Computed values

At the HSE06@PBE level, the (11-20) surface of PbSiC2 (space group P3m1) (6.8 Å film) shows an EA of 4.42 eV.

At the optB88-vdW level, a neutral molybdenum vacancy (Vac_Mo) (site 2 of 2) in Mo2VReS8 (space group Pmm2) (24-atom supercell, elemental reference states) shows a formation enthalpy of 5.27 eV.

At the r2SCAN meta-GGA level, the (11-20) surface of Zn2SSe (space group R3m) (7.9 Å film) shows a computed minimum vertical band gap of 2.613 eV.

At the DFT (PBEsol) level, the (110) surface of full-Heusler MnNi$_{2}$Al (6.1 Å slab) shows a workfunction of 4.82 eV.

According to DFT-LDA, chalcopyrite MgSiAs$_{2}$ (space group I$\bar{4}$2d) has a V/N of 22.8 Å³/atom.

At the DFT (PBE) level, a neutral Mg vacancy (site 3 of 3) in Mg3CdZn2O6 (space group P3m1) (36-atom cell, from the pure elements) shows a formation enthalpy of 8.04 eV.

At the DFT (PBEsol) level, monoclinic MnFeGaAs (space group P2$_{1}$) shows a V/N of 12.6 Å³/atom.

At the DFT (PBE) level, the (11-20) surface of YAuGe (space group P63mc) (4.5 Å film) (remark: doubtful) shows a D(E) averaged from about 0.2 eV below to about 0.2 eV above E$_{F}$ of 0.328 states/eV per atom.

At the DFT (PBEsol) level, a neutral oxygen-site vacancy (VO) (next to 3 Al and 1 Mg) in cubic ordered Mg$_{0.5}$Zn$_{0.5}$Al$_{2}$O$_{4}$ (space group F$\bar{4}$3m) (28-atom simulation cell, with respect to the elemental phases) (remark: doubtful) shows a formation enthalpy of 6.79 eV.

At the r2SCAN meta-GGA level, tetragonal ordered CuAl$_{0.5}$Ga$_{0.5}$S$_{2}$ (space group I$\bar{4}$) shows a lattice parameter a of 5.308 Å and a cell length c of 10.49 Å.

According to PBE+D3, the (110) surface of SrZn2Ag (space group P4/mmm) (9.7 Å film) has a workfunction of 2.97 eV.

According to r2SCAN meta-GGA, a neutral C vacancy (site 3 of 6) in SnSi5C6 (space group Cm) (36-atom cell) has a computed largest spacing between adjacent energy levels near the Fermi level of 0.834 eV and a computed HOMO-LUMO energy gap ΔE$_{HL}$ of 0.000 eV.

According to DFT (PBEsol), orthorhombic ordered In$_{0.4}$Ga$_{0.6}$P$_{0.4}$As$_{0.6}$ (space group Imm2) has a lattice parameter a of 4.043 Å, a b of 4.064 Å, a cell length c of 28.85 Å, a density of 5.083 g/cm3, a mean distance to the closest neighbouring atom of 2.449 Å and a minimum interatomic distance of 2.397 Å.

When HgO (Pnma) is measured, the band gap is 1.9 eV (powder). At the PBE+D3(BJ) level, orthorhombic HgO shows a computed largest spacing between adjacent energy levels near the Fermi level of 1.300 eV and a computed HOMO-LUMO energy gap ΔE$_{HL}$ of 1.300 eV.

According to rSCAN, the (100) surface of lautite (CuAsS) (space group Pnma) (11.3 Å slab) has a valence band maximum below the vacuum level of 4.51 eV.

At the r2SCAN+D3(BJ) level, As substituting for S (site 1 of 5) in a sheet of Hf2Zr3S10 (5% As) shows a workfunction of 6.32 eV.

According to PET-OMat-S (machine-learned potential), orthorhombic IrCo$_{2}$Al (space group Immm) (remark: without LO-TO splitting) has a highest phonon wavenumber at q = 0 (without LO–TO splitting) of 370 cm-1.

At the DFT-LDA level, the (111) surface of NaTl-type LiZn (14.2 Å slab) (remark: doubtful: it includes the strain energy of another functional's geometry) shows an E$_{surf}$ of 0.85 J m-2.

According to DFT (PBEsol), the (11$\bar{2}$0) surface of rhombohedral In$_{2}$CTe (space group R3m) (3.9 Å slab) has a mean distance to the closest neighbouring atom of 2.288 Å, a separation of the film's two opposite outermost atomic planes of 2.655 Å and a minimum interatomic distance of 2.107 Å.

At the PBEsol0 level, the (010) surface of monoclinic In$_{3}$Ga$_{3}$Sb$_{2}$As$_{4}$ (space group Cm) (12.8 Å slab) shows a computed minimum vertical band gap of 1.664 eV.

According to AM05, the (110) surface of L10 FeNi (5.2 Å slab) has a workfunction of 4.40 eV.

According to PET-OMat-S (machine-learned potential), a neutral Mg vacancy (site 2 of 2) in Mg2SnSiN4 (space group I-4) (32-atom cell, from the pure elements) has a formation enthalpy of 5.30 eV.

At the r2SCAN meta-GGA level, a substitutional germanium impurity at the bismuth site (GeBi) (6-fold site) in rhombohedral LaBi$_{2}$FeO$_{6}$ (space group R3) (substitution level 1/6) (remark: doubtful: it includes the strain energy of another functional's geometry) shows a ΔE$_{sub}$ of 0.50 eV.

At the DFT (PBEsol) level, the (100) surface of tetragonal Ti$_{2}$Mo$_{2}$CN (space group I$\bar{4}$m2) (4.2 Å slab) shows an E$_{surf}$ of 2.10 J m-2.